Computed values

r2SCAN meta-GGA run on In2Ga3O6N in Imm2, No. 44 finished: formation energy = -1.68 eV atom⁻¹
r²SCAN+U run on AlIr5V6O24 in Cmm2, No. 35 finished: formation energy = -1.89 eV atom⁻¹
r2SCAN meta-GGA run on Dy3BiO3 in P-1, No. 2 finished: formation energy = -3.12 eV atom⁻¹
PBE0 run on NaAlSi8(CN2)6N8 in P2, No. 3 finished: formation energy = -0.65 eV atom⁻¹
r2SCAN meta-GGA run on La2NiBi6 in P-4m2 finished: formation energy = -0.51 eV atom⁻¹
r2SCAN meta-GGA run on Mg3Ga2B10 in P6/mmm finished: formation energy = 0.04 eV atom⁻¹
r²SCANh run on YTiTaO6 in P3, No. 143 finished: formation energy = -3.48 eV atom⁻¹
r²SCAN+U run on orthorhombic LaTiO3 finished: formation energy = -3.58 eV atom⁻¹
r2SCAN meta-GGA run on TaVIr2Ge2 in I-42d, No. 122 finished: formation energy = -0.62 eV atom⁻¹
r2SCAN meta-GGA run on K2GeH2 in P21/m, No. 11 finished: formation energy = -0.24 eV atom⁻¹
r2SCAN meta-GGA run on MgGa3 in Pm-3m finished: formation energy = -0.04 eV atom⁻¹
r2SCAN meta-GGA run on Pm3Zn2 in P4/mmm, No. 123 finished: formation energy = -0.28 eV atom⁻¹
r2SCAN meta-GGA run on Ca7LaPt2 in C2/m, No. 12 finished: formation energy = -0.49 eV atom⁻¹
r2SCAN meta-GGA run on SrNdGaGeO6 in P21 finished: formation energy = -2.71 eV atom⁻¹
r²SCAN+U run on FeNb11O12 in I4/mmm, No. 139 finished: formation energy = -2.20 eV atom⁻¹
r2SCAN meta-GGA run on AgInTe2 in R3m finished: formation energy = -0.31 eV atom⁻¹; vs experiment: AgInTe2 (I-42d): formation enthalpy -115 kJ/mol, or -0.298 eV per atom (at 298 K, by electromotive force measurements)
r2SCAN meta-GGA run on Bi2MgO6 in P42/mnm finished: formation energy = -1.39 eV atom⁻¹
r2SCAN meta-GGA run on Hf6CN5 in C2/m, No. 12 finished: formation energy = -1.79 eV atom⁻¹
r²SCAN+D4 run on ordered Hf1.5Ti0.5Te in P4mm, No. 99 finished: formation energy = -0.57 eV atom⁻¹
DFT (PBEsol) run on Ti3AuN in Pm-3m finished: formation energy = -1.13 eV atom⁻¹
r2SCAN meta-GGA run on Sc4Si3 in I-43d, No. 220 finished: formation energy = -0.77 eV atom⁻¹
r²SCAN+rVV10 run on Bi2TeS2 in R3m, No. 160 finished: formation energy = -0.38 eV atom⁻¹
DFT (PBEsol) run on Zr3B4C in R-3m, No. 166 finished: formation energy = -1.02 eV atom⁻¹
HSE06+D3 run on CeOCl2 in P63/mmc, No. 194 finished: formation energy = -2.66 eV atom⁻¹
r2SCAN meta-GGA run on CdAlSiAs3 in P31 finished: formation energy = -0.32 eV atom⁻¹
r2SCAN meta-GGA run on ordered Ge0.125Si0.875C in C2, No. 5 finished: formation energy = -0.21 eV atom⁻¹
r2SCAN meta-GGA run on AuCu3-type YbSn3 finished: formation energy = -0.42 eV atom⁻¹; vs experiment: formation enthalpy -45.86 kcal/mol (AuCu3 type, 298 K, DTA)
r²SCAN+rVV10 run on K3SbTe3 in P213, No. 198 finished: formation energy = -0.93 eV atom⁻¹
r2SCAN meta-GGA run on RaCu in P63/mmc, No. 194 finished: formation energy = 0.03 eV atom⁻¹
r2SCAN meta-GGA run on Zr3TaO3NS4 in P21, No. 4 finished: formation energy = -2.37 eV atom⁻¹
r2SCAN meta-GGA run on Nb3As2Te in P-6m2, No. 187 finished: formation energy = -0.59 eV atom⁻¹
rev-vdW-DF2 run on Bi2Ga2Te5 in P-3m1 finished: formation energy = -0.25 eV atom⁻¹